DFT results

Compound	Space group	System	Theory	Remark	Result	observed
BaPtCuGe2	I-4m2	-	hybrid DFT (HSE06)	-	lowest optical-branch frequency at the BZ center (negative for an imaginary mode) -40.19 cm-1	-
hexagonal triberyllium dinitride	-	-1.2% biaxial strain in the (0001) plane	DFT (PBEsol)	-	average volume per atom 7 Å³/atom	unstrained Be3N2 (Ia-3): volume 6.75 Å³/atom (diffraction)
BaCaAuSb	F-43m	-	DFT (r2SCAN)	-	lowest optical-branch frequency at the BZ center (negative for an imaginary mode) 42.88 cm-1	-
BNbO4	I-4	-	AM05	-	computed min. direct gap 4.744 eV	-
Ti2Au2Cu2InAl	P-4m2	-	hybrid DFT (HSE06)	-	near-Fermi-level density of states (DOS, window half-width ≈ 0.2 eV) 0.371 states/eV per atom	-
delafossite copper(I) gallium oxide	R-3m	-0.5% biaxial strain in the (10-10) plane	hybrid DFT (HSE06)	-	lattice parameter c 17.05 Å; crystallographic density D_x 6.287 g/cm³; average distance from each atom to its closest neighbor 1.880 Å; shortest Ga nearest-neighbour distance 1.984 Å; longest Ga–X distance (X = first-shell neighbor) 1.994 Å; out-of-plane strain normal to (10-10) 0.378 %	unstrained CuGaO2 (3-layer polytype, R-3m): a = 2.97, c = 17.17 Å (powder); unstrained CuGaO2 (R-3m): density 6.034 g/cm³ (X-ray)
K2Ca2PAs	P4mm	-	DFT (PBEsol)	-	lowest optical-branch frequency at the BZ center (negative for an imaginary mode) 50.02 cm-1; orientationally averaged electronic relative permittivity ε_r,∞ 5.740; directionally averaged long-wavelength refractive index 2.396	-
Sc2AlN3	Immm	+2.4% uniaxial strain along [010]	hybrid DFT (HSE06)	-	longest Al–X distance (X = first-shell neighbor) 2.270 Å; average transverse strain -0.545 %	-
MgPb2SSe2	P-3m1	-	optB88-vdW	-	enthalpy of formation -0.9 eV per atom	-
τ-MnAl	P4/mmm	-0.5% uniaxial strain along [100]	HISS	doubtful	strain energy per atom 0.258 meV atom⁻¹; σ_uniaxial (tensile > 0) -0.820 GPa	-
In4NPAs2	P3m1	-1.5% biaxial strain in the (10-10) plane	SevenNet-0 (machine-learned potential)	without LO-TO splitting	maximum zone-center phonon frequency (no LO-TO splitting) 471 cm-1	-
SrRh2B2N	I4/mmm	at 5 GPa	DFT (PBEsol)	without LO-TO splitting	maximum zone-center phonon frequency (no LO-TO splitting) 1226 cm-1	-
YSc2Al3N6	P3m1	-	DFT-LDA	-	enthalpy of formation -1.8 eV per atom	-
FeGaSi	F-43m	on the lattice of FeGaGe	HSEsol	doubtful: the cells may be in different spin or electronic states, so their differences needn't come from the stated change	near-Fermi-level density of states (DOS, window half-width ≈ 0.2 eV) 0.287 states/eV per atom	-
Al4SbBi3	P-43m	-	PET-OMAD-S (machine-learned potential)	-	bulk modulus 39 GPa	-
ZnSbAs	P3m1	on the lattice of HgSbAs	hybrid DFT (HSE06)	-	computed bandgap energy 0.0 eV	-